Compound & Space group & Case & Functional & Remark & Result & expt. \\
\hline
ordered Mo$_{0.5}$W$_{0.5}$C & #194 & - & RPA@r²SCAN & - & energy of formation -0.1 eV per atom & - \\
Ti$_4$ZnC$_2$Sb & #187 & in the Ti$_4$AuC$_2$Sb lattice & BLYP & - & density of states within about 0.2 eV of the Fermi level 0.559 states/eV per atom & - \\
GeC (germanium carbide) & #166 & (0001) biaxial strain, ε = -0.5% & DFT (PBEsol) & - & lowest optical phonon at the zone centre (negative if imaginary) 130.8 cm⁻¹; mean lattice thermal conductivity at 300 K 147.8 W/(m K); lattice thermal conductivity across the c axis at 300 K 157.1 W/(m K); lattice thermal conductivity along the c axis at 300 K 129.2 W/(m K); mean lattice thermal conductivity at 300 K with a single isotope of each element 224.1 W/(m K) & - \\
antiperovskite Sc$_3$TlC & - & - & LAK & - & volume 19 Å³ per atom & - \\
hexagonal titanium diboride & - & (10-10) biaxial strain, ε = +1.2% & DFT-LDA & - & theoretical band gap 0.0 eV & unstrained TiB2 (P6/mmm): band gap 0 eV (a metal, no gap) \\
tetragonal zircon bismuth vanadium tetraoxide & #141 & - & r2SCAN meta-GGA & - & lattice constant a 7.309 Å; lattice constant c 6.454 Å; density 6.240 g/cm³; mean distance to the nearest neighbour 1.829 Å & a = 7.303, c = 6.458 Å (dreyerite, zircon type), density 6.25 g/cm³ (dreyerite, X-ray) \\
Cd3HgSe4 & P3m1 & - & DFT (PBEsol) & without LO-TO splitting & top optical phonon 190 cm⁻¹ & - \\
SbS$_2$ & #12 & (001) biaxial strain, ε = -0.5% & r²SCAN+D3(BJ) & - & longest distance from S to its first shell of neighbours 2.715 Å; strain normal to the (001) plane 0.252 % & - \\
Sr$_2$CoAuP$_2$ & #187 & - & HSE06 hybrid DFT & doubtful: the run may have ended in a false, metastable or unconverged electronic or spin state & density of states within about 0.2 eV of the Fermi level 0.243 states/eV per atom; spin polarisation near the Fermi level -85.35 % & - \\
wolframite indium orthoniobate & - & under 4 GPa pressure & DFT (PBEsol) & - & lowest optical phonon at the zone centre (negative if imaginary) 117.2 cm⁻¹ & - \\
delafossite silver aluminium oxide & #166 & [0001]–[11-20] shear strain: +4.5% & DFT (PBEsol) & without LO-TO splitting & top optical phonon 692 cm⁻¹ & unstrained AgAlO2 (3-layer polytype, R-3m): highest zone-centre phonon 711 cm⁻¹ (powder, Raman) \\
MgAc$_2$O$_4$ & #139 & - & HSE06 hybrid DFT & - & theoretical smallest direct gap 4.078 eV; shear modulus (Hill average) 82.14 GPa; Young's modulus (Hill average) 206.6 GPa; elastic constant C11 258.9 GPa; elastic constant C12 62.61 GPa; elastic constant C13 95.97 GPa & - \\
Al2CS & P-4m2 & at 6 GPa & DFT (PBEsol) & - & volume 14 Å³ per atom & - \\
Na$_2$TlPS$_4$ & #121 & - & BEEF-vdW & - & energy of formation -0.8 eV per atom & - \\
Sr$_2$AgAu$_3$Al$_6$ & #187 & - & HSE06 hybrid DFT & - & density of states within about 0.4 eV of the Fermi level 0.264 states/eV per atom; shear modulus (Hill average) 47.08 GPa; Young's modulus (Hill average) 118.2 GPa; highest zone-centre vibration of the computed cell 357.4 cm⁻¹; energy of mixing from SrAg2Al3 and SrAu2Al3 in the P6/mmm structure -1.349 meV/atom; Poisson's ratio (Hill average) 0.256 & - \\
gray antimony (Sb) & - & +3% biaxial strain parallel to (10-10), zero out-of-plane strain & PET-OMAD-S (machine-learned potential) & - & lowest optical phonon at the zone centre (negative if imaginary) 92.17 cm⁻¹ & - \\